Calculated properties

Calculations on Zn3CdSe2Te2 (#160) (under uniaxial strain of +2.25% in the [11-20] direction) with N12 yield a volume of 27.1 Å³ per atom.
Calculations on BaPtGaSn2 (I4mm) with MS-B86bl yield a volume of 25.2 Å³ per atom.
Calculations on AlAu2Pt (#119) with AM05 yield a volume of 15.6 Å³ per atom.
Calculations on BaSrBi2O2Se3 (Cm) with LDA yield a volume of 24.4 Å³ per atom.
With PET-OMat-S+D3(BJ) (machine-learned potential), we obtain for Hf3Se2S3Te (P1) a volume of 24.0 Å³ per atom.
Calculations on Sr2PCl (#166) with LDA yield a volume of 27.6 Å³ per atom.
With optPBE-vdW, we obtain for Ta2O5 (#65) a volume of 14.2 Å³ per atom. When Ta2O5 (Pmmm) is measured, the volume is 12.73 Å³/atom (diffraction).
Calculations on BaSrPtI (P21/m) with HSEsol yield a volume of 34.1 Å³ per atom.